Formula & Symmetry & Case & measured & Method & Remark & Result \\
\hline
monoclinic SbAs$_{7}$S$_{12}$ & Pm & - & - & PBE+D3(BJ) & - & crystallographic density D$_{x}$ 4.052 g cm⁻³; average nearest-neighbor distance ⟨d$_{NN}$⟩ 2.340 Å; lattice constant a 10.54 Å; b-axis length 3.590 Å; unit cell dimension c 11.16 Å; angle β between the conventional lattice vectors a and c 90.30 ° \\
cubic CaF$_{2}$ (calcium difluoride) & Fm-3m & F-site S (SF), 1 of 16 replaced & - & PBE & - & net μ$_{spin}$ per cell 1 μB; max. atomic spin moment m$_{s}$ 0.608 μB \\
MgCdZn2S4 & P3m1 & - & - & PBEsol & - & lattice constant a 3.915 Å; unit cell dimension c 12.89 Å; crystallographic density D$_{x}$ 3.839 g cm⁻³; average nearest-neighbor distance ⟨d$_{NN}$⟩ 2.363 Å; average distance from S to its 4 nearest neighbors 2.406 Å \\
Pd6GeSi2 & P3 & neutral N interstitial, 27-atom cell & - & PBE & - & maximum atomic displacement in the host lattice 0.393 Å \\
monoclinic ScAlN$_{2}$ & Cm & Sc-site Mg (MgSc) (site 3 of 3), 1 of 6 replaced & - & PET-OMat-S+D3(BJ) (machine-learned potential) & - & substitution energy 3.2 eV \\
tetragonal TiSiO$_{4}$ (titanium orthosilicate) & I-4m2 & - & - & PBEsol & - & excess enthalpy over a mechanical mixture of I41/amd TiO$_{2}$ and I41/amd SiO$_{2}$ 37.86 meV/atom \\
zirconium sulfocarbide MAX phase & - & - & volume 15.12 Å³/atom (diffraction) & PET-OMat-S (machine-learned potential) & - & volume per atom 16 A^3/atom \\
rhombohedral In$_{5}$P$_{3}$As$_{2}$ & R3m & (11-20) surface plane, 8.4 Å thick film & - & PBEsol+D3(BJ) & - & VBM depth below vacuum 5.1 eV \\
trigonal WSSe & P-3m1 & two-dimensional (2D) nanosheet, 2 monolayers & - & PBE+D3(BJ) & - & average nearest-neighbor distance ⟨d$_{NN}$⟩ 2.454 Å; thickness between the outermost atoms 9.510 Å; avg. interlayer spacing 6.246 Å \\
trigonal PdNiP & P31m & neutral interstitial C (C$_{\mathrm{i}}$), 27-atom cell, chemical potentials of the pure elements & - & LAK & doubtful: it includes the strain energy of another functional's geometry & defect formation energy 5.2 eV \\
trigonal Si$_{2}$CGe & P3m1 & (11-20) surface plane, 3.5 Å thick film & - & PBEsol & - & average nearest-neighbor distance ⟨d$_{NN}$⟩ 1.922 Å; extent of the slab's atomic coordinates along the surface normal 3.266 Å; closest atom–atom distance 1.743 Å \\
MgCdS2 & R3m & (11-20) surface, 4.1 Å film & - & LDA & - & VBM depth below vacuum 6.6 eV \\